Hafnium-site tantalum (TaHf) in Zn$_2$HfO$_4$ in Pbam (1 in 4) was studied in HSE12, where its calculated widest gap near the Fermi level equals 3.185 eV, its calculated gap between filled and empty levels equals 1.310 eV, its net spin moment of the cell equals 1 μB and its largest spin moment on one atom equals 0.740 μB.
Boron-site oxygen (OB) (5-fold site) in MgB$_4$ in Pnma (1 in 32) was studied in r²SCAN, where its calculated widest gap near the Fermi level equals 0.615 eV and its calculated gap between filled and empty levels equals 0.000 eV.
ordered GaTe$_{0.125}$Se$_{0.625}$S$_{0.25}$ in Pm was studied in HSE06+D3(BJ), where its calculated widest gap near the Fermi level equals 1.812 eV and its calculated gap between filled and empty levels equals 1.812 eV.
Within r2SCAN+SOC, NaCdSb in P4/nmm is found to have a calculated widest gap near the Fermi level of 0.275 eV and a calculated gap between filled and empty levels of 0.275 eV.
Iridium-site iron (FeIr) in ullmannite-type IrSbSe (1 in 8) was studied in TASK, where its calculated widest gap near the Fermi level equals 0.389 eV and its calculated gap between filled and empty levels equals 0.389 eV.
Within PBEsol+SOC, a neutral vacant gallium site (VGa) in LiCd$_2$GaS$_4$ in I$\bar{4}$2m (32-atom cell) is found to have a calculated widest gap near the Fermi level of 1.742 eV and a calculated gap between filled and empty levels of 0.000 eV.
Mg$_2$TiSiN$_4$ in Pmn2$_1$ was studied in MVS, where its calculated widest gap near the Fermi level equals 3.290 eV and its calculated gap between filled and empty levels equals 3.290 eV.
Hafnium-site calcium (CaHf) in orthorhombic perovskite SrHfO$_3$ in Pnma (1 in 8) was studied in DD-r2SCANH, where its calculated widest gap near the Fermi level equals 5.381 eV, its calculated gap between filled and empty levels equals 0.000 eV, its net spin moment of the cell equals 2 μB and its largest spin moment on one atom equals 0.420 μB. In the lab, SrHfO3 (Pnma) shows a band gap of 6.1 eV (film, spectroscopic ellipsometry).
Cd substituting for Zn in YInZnS3 in Cmcm (1 in 6) was studied in r2SCAN+rVV10, where its calculated widest gap near the Fermi level equals 2.024 eV and its calculated gap between filled and empty levels equals 2.024 eV.
Fluorine-site chlorine (Cl$_{F}$) in HfVF$_6$ in Fm$\bar{3}$m (4.17% Cl) was studied in DD-r2SCANH, where its calculated widest gap near the Fermi level equals 6.344 eV, its calculated gap between filled and empty levels equals 6.344 eV, its net spin moment of the cell equals 12 μB and its largest spin moment on one atom equals 2.478 μB.
Oxygen-site selenium (SeO) (next to 3 Ca and 3 Sr) in SrCa$_2$O$_3$ in P$\bar{3}$m1 (1 in 12) was studied in HSE06, where its calculated widest gap near the Fermi level equals 4.250 eV and its calculated gap between filled and empty levels equals 4.250 eV.
Within LDA, a neutral Cd-on-Pb antisite in PbCd3S4 in Pm (32-atom cell) is found to have a calculated widest gap near the Fermi level of 1.007 eV and a calculated gap between filled and empty levels of 1.007 eV.
Within HSE06, indium-site lead (PbIn) in InAl$_2$Sb$_3$ in Cc (1 in 6) is found to have a calculated widest gap near the Fermi level of 0.613 eV and a calculated gap between filled and empty levels of 0.000 eV.
Within LC-ωPBE, manganese-site gallium (GaMn) in CaMn$_2$Bi$_2$ in P$\bar{3}$m1 (1 in 12) (remark: doubtful) is found to have a calculated widest gap near the Fermi level of 3.660 eV and a calculated gap between filled and empty levels of 3.660 eV.
Pd substituting for Cd in Cd2GeAs4 in Pnma (1 in 8) was studied in r2SCANh (remark: doubtful), where its calculated widest gap near the Fermi level equals 0.415 eV and its calculated gap between filled and empty levels equals 0.415 eV.
ZnTe in P6$_4$22 was studied in HSE06, where its calculated widest gap near the Fermi level equals 1.331 eV and its calculated gap between filled and empty levels equals 1.331 eV. When ZnTe (sphalerite, F-43m) is measured, the band gap is 2.2 eV.
Within r2SCAN+D3(BJ), oxygen-site arsenic (AsO) (site 1 of 2) in Sn$_3$O$_4$ in P2$_1$/c (1 in 16) (remark: doubtful: the moment doesn't fit the electron count, so bands are partly filled on this k-mesh) is found to have a calculated widest gap near the Fermi level of 0.970 eV and a calculated gap between filled and empty levels of 0.000 eV. Measurements on Sn3O4 (P21/c) find a band gap of 2.46 eV (powder, nanostructure, UV-vis diffuse reflectance).
Within HSE06, tellurium-site bismuth (BiTe) (site 1 of 3) in Mg$_2$CdTe$_3$ in Cc (1 in 18) is found to have a calculated widest gap near the Fermi level of 1.197 eV, a calculated gap between filled and empty levels of 0.656 eV, a net spin moment of the cell of 1 μB and a largest spin moment on one atom of 0.329 μB.
In$_2$GaAs$_2$Sb in Pmm2 was studied in HSE06 (remark: doubtful: the cell isn't fully relaxed), where its calculated widest gap near the Fermi level equals 0.242 eV and its calculated gap between filled and empty levels equals 0.242 eV.
Sn at the As position (Sn_As) in rubidium potassium copper arsenide RbK₂Cu₃As₂ in R3̄m, no. 166 (1 in every 8 substituted) was studied in r2SCAN50 (remark: doubtful), where its calculated widest gap near the Fermi level equals 2.638 eV and its calculated gap between filled and empty levels equals 2.638 eV.
Ra$_2$Si in Fm$\bar{3}$m was studied in HSE12, where its calculated widest gap near the Fermi level equals 0.357 eV and its calculated gap between filled and empty levels equals 0.357 eV.
Zirconium-site antimony (SbZr) (next to 6 Te) in a sheet of ordered ZrSe$_{0.5}$Te$_{1.5}$ (1 in 12) was studied in HSE06, where its calculated widest gap near the Fermi level equals 0.397 eV and its calculated gap between filled and empty levels equals 0.000 eV.
Within DD-r2SCANH, thallium-site cadmium (CdTl) in Na$_2$TlInS$_4$ in P2/m (1 in 4) (remark: doubtful: the k-mesh, or the interpolation on it, may be too coarse) is found to have a calculated widest gap near the Fermi level of 1.269 eV and a calculated gap between filled and empty levels of 0.058 eV.
Within r2SCAN+rVV10, a neutral Co vacancy in BaCoS2O8 in R-3 (48-atom cell) is found to have a calculated widest gap near the Fermi level of 1.111 eV and a calculated gap between filled and empty levels of 0.000 eV.